## TiSi3C4 (space group P3m1)
DFT-PBEsol results
effective mass of electrons: 0.44 mₑ

## bcc molybdenum
DFT-PBEsol results
elastic constant C44: 108.3 GPa
isotropic Poisson ratio (VRH): 0.303
speed of sound (longitudinal, polycrystalline): 6.585 km/s
transverse acoustic velocity v_T in polycrystalline form: 3.501 km/s
θ_D from elastic constants: 469.2 K
expt.: C44 = 109.2 GPa (single crystal, 273 K), Poisson's ratio = 0.307, longitudinal speed of sound = 6.25 km/s (polycrystal, 295 K), transverse speed of sound = 3350 m/s (bcc), Debye temperature = 450 K (bcc)

## CsTlBrF2 (space group Imm2), +1% uniaxial strain along [001]
GLLB-SC results
calculated minimum vertical band gap: 3.917 eV

## WMoN2 (space group P-3m1), -1.5% uniaxial strain along [1-100]
DFT-PBEsol results
DOS within ~0.2 eV of E_F: 0.435 states/eV per atom
mean Fermi speed: 7.436 10⁵ m/s
elastic strain energy: 3.823 meV per atom
σ_uniaxial (tensile > 0): -8.078 GPa

## PbSn (space group R-3m), -1.5% biaxial strain in the (10-10) plane
DFT-PBE results
remark: doubtful
elastic strain energy: -2.171 meV per atom

## germanium-III
DFT-PBEsol results
speed of sound (longitudinal, polycrystalline): 4.571 km/s
transverse acoustic velocity v_T in polycrystalline form: 2.830 km/s
θ_D from elastic constants: 339.4 K
expt.: Ge (Fd-3m): longitudinal speed of sound = 5.41 km/s, Debye temperature = 360 K (approximate value); Ge (cubic, Fd-3m): transverse speed of sound = 3.2 km/s

## TiPdNi2Ge4 (space group Pm)
MACE-MPA-0 (machine-learned potential) results
E_form: -0.30 eV per atom

## HfZrSe3Te (space group P3m1), +1% biaxial strain in the (0001) plane
rev-vdW-DF2 results
DOS within ~0.2 eV of E_F: 0.192 states/eV per atom

## Pd3CoSe2Te2 (space group P3m1), +2.4% biaxial strain in the (0001) plane
DFT-PBE results
DOS within ~0.2 eV of E_F: 0.760 states/eV per atom
elastic strain energy: 8.774 meV per atom
mean biaxial stress (tension positive): 3.122 GPa

## NbTiO4 (space group P4/mmm), +1.6% uniaxial strain along [001], other dimensions held
DFT (LDA) results
DOS within ~0.2 eV of E_F: 0.718 states/eV per atom
spin polarization near the Fermi level: 69.90 %
maximum atom-resolved spin moment: 0.445 Bohr magnetons

## TaNb3 (space group Pm-3n), on the lattice of TaMo3
MACE-MPA-0 (machine-learned potential) results
frequency of the lowest Γ-point optical mode (negative values denote imaginary frequencies): 80.16 cm-1

## Co2GeSi (space group Pmn21)
DFT-PBEsol results
E_form: -0.44 eV per atom